Ti3Zr in Pm-3m, no. 221 by DFT (PBEsol) -> bulk modulus 109 GPa
GeNi in P213, no. 198, in the NiSi lattice by DFT (PBEsol) -> computed band gap 0.00 eV
Cd3Sb2 in P-3m1, no. 164 by DFT (PBEsol) -> elastic constant C33 80.41 GPa, elastic constant C44 15.87 GPa, Drude plasma energy (mean over directions) 4.463 eV, Drude plasma energy (in the basal plane) 4.736 eV, Drude plasma energy (along c) 3.859 eV, resistivity times mean free path, ρλ (mean over directions) 20.00 10⁻¹⁶ Ω m²
Ag2Ti in P6/mmm, no. 191 by DFT (r2SCAN) -> density 8.619 g/cm³, mean distance to the nearest neighbour 2.694 Å, lattice constant a 4.660 Å, lattice constant c 2.701 Å, shortest distance from Ag to another atom 2.690 Å
AgCu2Ni3O6 in C2/m, no. 12 by DFT (PBEsol) -> mean distance from Cu to its 4 nearest neighbours 2.085 Å, mean distance from Ag to its 4 nearest neighbours 2.216 Å
Cl2Sn in C2/m, no. 12, (100)-plane biaxial strain: +2.4%, cell clamped out of plane by DFT (LDA) -> computed smallest direct gap 2.068 eV; vs observed: unstrained Cl2Sn (Pnma): band gap 3.9 eV (300 K, diffuse reflectance)
NNiSiY in P4/nmm, no. 129 by DFT (PBEsol) -> elastic constant C33 336.3 GPa, elastic constant C44 101.3 GPa, Poisson's ratio (Hill average) 0.288, longitudinal speed of sound in a polycrystal 6.768 km/s, transverse speed of sound in a polycrystal 3.692 km/s, elastic Debye temperature 517.3 K
Cl2F4FrRu in P-1, no. 2 by MS-PBEl (remark: not the ground state; doubtful: the cell and its end members may not have kept one structure) -> energy of mixing from FrRuF6 and FrRuCl6 in the R-3 structure 3.763 meV/atom
GaSnYZn in Pmmm, no. 47 by DFT (PBEsol) (remark: without LO-TO splitting) -> top optical phonon 203 cm-1
Na2S3Sc2Te in C2, no. 5, in the Na2Al2S3Te lattice by hybrid DFT (HSE06) -> computed band gap 3.31 eV
AlMoSi in Fdd2, no. 43, in the TaAlSi lattice by DFT (PBEsol) -> density of states within about 0.2 eV of the Fermi level 0.714 states/eV per atom, Drude plasma energy (mean over directions) 3.284 eV, resistivity times mean free path, ρλ (mean over directions) 14.99 10⁻¹⁶ Ω m²
Al5In2P7 in I-4m2, no. 119 by DFT (PBEsol) -> volume 21.7 Å³/atom